DFT results

We ran DFT-LDA on ordered Mg0.375Zn0.625S (space group Pm) ((100) biaxial strain, ε = +1%) and found that its harmonic mean of the directional hole effective masses is 0.511 m0, its E(ε) − E(0) is 1.355 meV per atom and its average of the two in-plane principal stresses (tension taken as positive) is 1.188 GPa.

When LaTi3Si4 (space group Pm) (-2.4% biaxial strain in the (010) plane) is calculated with DFT-LDA, the calculated band gap is 0.00 eV.

We ran GGA-PBE on MgTi2O5 (space group Pmmn) and found that its crystal density is 3.317 g/cc, its average nearest-neighbor distance ⟨dNN⟩ is 1.867 Å, its unit-cell edge length a is 3.369 Å, its unit-cell edge length b is 12.15 Å, its c lattice constant is 4.891 Å and its min. NN distance for Ti is 1.734 Å. In the lab, MgTi2O5 (Cmcm) shows a density of 3.58 g/cm³.

We ran GW (G₀W₀@PBE) on Mg3SSe2 (space group P3m1) and found that its calculated direct band gap is 3.952 eV.

We ran GFN1-xTB (tight binding) on Si4Ge3C (space group P-43m) (uniaxially strained by +1% along [111]) and found that its mean atomic volume is 19.6 A^3/atom.

When GdAsP2 (space group C2/m) is calculated with PBE+U, the mean atomic volume is 20.3 A^3/atom.

We ran GGA-PBE on K3MoI6 (space group Fm-3m) (at the lattice parameters of K3MoBr6) and found that its net spin moment is 0.30 μB/atom.

When La2PtSnO6 (space group R-3) is calculated with AM05 (remark: doubtful: it includes the strain energy of another functional's geometry), the formation energy is -2.02 eV atom⁻¹.

When rutile ZnF2 (space group P42/mnm) (uniaxially strained by +0.8% along [100]) is calculated with GGA-PBEsol, the c lattice constant is 3.134 Å, the crystal density is 4.902 g/cc, the average nearest-neighbor distance ⟨dNN⟩ is 2.031 Å, the minimum first-shell coordination distance d_min of F is 2.031 Å, the longest F–neighbour distance in the first coordination sphere is 2.044 Å and the average lateral strain is -0.340 %. Experiment gives unstrained ZnF2 (rutile, P42/mnm) a = 4.72, c = 3.14 Å. Experiment gives unstrained ZnF2 (tetragonal, P42/mnm) a density of 4.9 g/cm³.

When Ru2CuAl6 (space group C2/m) is calculated with r²SCAN, the minimum first-shell coordination distance d_min of Al is 2.553 Å and the longest Al–neighbour distance in the first coordination sphere is 3.177 Å.

When ordered CuCd0.5Zn0.5O2 (space group P4/mmm) is calculated with r²SCAN, the formation energy is -0.86 eV atom⁻¹.

We ran GGA-PBEsol on HfW3Mo2N6 (space group P-3m1) ((0001) biaxial strain, ε = -1%) and found that its near-Fermi-level density of states (DOS, window half-width ≈ 0.4 eV) is 0.388 states/eV per atom, its E(ε) − E(0) is 4.948 meV per atom and its average of the two in-plane principal stresses (tension taken as positive) is -7.200 GPa.

We ran GGA-PBE on a 2D form of InSe (isotropic in-plane strain of +1%) and found that its average nearest-neighbor distance ⟨dNN⟩ is 2.692 Å, its distance between the outermost atomic planes is 5.338 Å, its minimum first-shell coordination distance d_min of In is 2.692 Å and its longest In–neighbour distance in the first coordination sphere is 2.828 Å.

When ordered Sc0.25Ga0.25Al0.5N (space group P3m1) is calculated with GGA-PBE (remark: without LO-TO splitting), the maximum zone-center phonon frequency (no LO-TO splitting) is 774 cm^-1.

We ran GGA-PBEsol on tetragonal perovskite NaTaO3 and found that its Hill-averaged shear modulus GH is 115.2 GPa, its aggregate Young's modulus Y (VRH) is 273.1 GPa, its elastic modulus C11 is 232.8 GPa, its elastic modulus C12 is 73.03 GPa, its elastic modulus C13 is 64.59 GPa and its elastic modulus C33 is 492.9 GPa.

When Y9Sc2InN12 (space group C2/m) (uniaxially strained by +2% along [001]) is calculated with GGA-PBE, the longest In–neighbour distance in the first coordination sphere is 2.455 Å and the average lateral strain is -0.371 %.

We ran PET-OMat-S (machine-learned potential) on Rb4CuBiBr3 (space group P-6m2) and found that its lowest zone-centre optic mode frequency (negative when imaginary) is -61.82 cm^-1.

When ordered K0.5Na2Li0.5Sb (space group R-3m) is calculated with SevenNet-0+D3(BJ) (machine-learned potential) (remark: without LO-TO splitting), the maximum zone-center phonon frequency (no LO-TO splitting) is 387 cm^-1.

We ran GGA-PBEsol on AuSi4 (space group Ccce) (pressure: 10 GPa) and found that its electronic DOS g(EF) is 0.384 states/eV per atom.

When PtZnSn8 (space group C222) is calculated with GGA-PBE, the mean atomic volume is 25.6 A^3/atom.

When MgCdTi2O6 (space group R3) (+2.4% uniaxial strain along [1-100], other dimensions held) is calculated with GGA-PBE, the average nearest-neighbor distance ⟨dNN⟩ is 1.947 Å, the minimum first-shell coordination distance d_min of Cd is 2.234 Å and the longest Cd–neighbour distance in the first coordination sphere is 2.479 Å.

We ran PBE+D3(BJ) on PbSnBi2 (space group R3m) (at the lattice parameters of PbSnSb2) and found that its near-Fermi-level density of states (DOS, window half-width ≈ 0.2 eV) is 0.496 states/eV per atom and its Fermi-surface average of vF is 4.667 10⁵ m/s.

When ordered Hf0.25Zr0.75Se2 (space group Pm) is calculated with MACE-MPA-0 (machine-learned potential), the formation energy is -1.26 eV atom⁻¹.

We ran r²SCAN on Ga2AlAs2Sb (space group Imm2) (uniaxially strained by +2.25% along [100]) and found that its unit-cell edge length a is 4.220 Å, its unit-cell edge length b is 4.130 Å, its c lattice constant is 17.31 Å, its crystal density is 4.823 g/cc, its average nearest-neighbor distance ⟨dNN⟩ is 2.514 Å and its minimum first-shell coordination distance d_min of Sb is 2.624 Å.

We ran B3LYP on Pb2FeNbO6 (space group Pmm2) (FM ordering) (remark: doubtful: the run may have ended in a false, metastable or unconverged electronic or spin state) and found that its calculated band gap is 0.00 eV. Measurements on PbFe0.5Nb0.5O3 (perovskite, Cm) find a band gap of 2.55 eV (powder, UV-Vis spectroscopy).

We ran r²SCAN on double perovskite Cs2AgInBr6 and found that its mean atomic volume is 33.9 A^3/atom.

We ran MACE-MPA-0 (machine-learned potential) on L10 AuCu (space group P4/mmm) and found that its Hill-averaged shear modulus GH is 33.42 GPa, its aggregate Young's modulus Y (VRH) is 92.43 GPa, its elastic modulus C11 is 162.7 GPa, its elastic modulus C12 is 110.9 GPa, its elastic modulus C13 is 124.2 GPa and its elastic modulus C33 is 141.3 GPa. In experiments on AuCu (fcc, Fm-3m), the Young's modulus is 102.97 GPa (polycrystal).

When PtCu (space group Amm2) is calculated with DFT-LDA, the near-Fermi-level density of states (DOS, window half-width ≈ 0.2 eV) is 0.814 states/eV per atom and the Fermi-surface average of vF is 4.546 10⁵ m/s.

When Ru2Rh (space group C2/c) (+1.2% uniaxial strain along [001]) is calculated with r²SCAN, the unit-cell edge length a is 8.132 Å, the unit-cell edge length b is 4.680 Å, the c lattice constant is 5.137 Å, the crystal density is 12.36 g/cc, the average nearest-neighbor distance ⟨dNN⟩ is 2.641 Å and the minimum first-shell coordination distance d_min of Ru is 2.641 Å.

When PdCd3 (space group Pm-3m) is calculated with MACE-MPA-0 (machine-learned potential), the vL (polycrystal) is 3.372 km s⁻¹, the isotropic aggregate VS is 1.559 km s⁻¹ and the θD from the mean sound velocity is 194.9 K.

When HfWCN (space group Pmn21) (at the lattice parameters of NbWCN) is calculated with DFT-LDA, the average nearest-neighbor distance ⟨dNN⟩ is 2.144 Å and the average distance from the Hf site to its 6 nearest neighbors is 2.209 Å.

When ScB3N4 (space group P-6m2) is calculated with DFT-LDA, the formation energy is -0.11 eV atom⁻¹.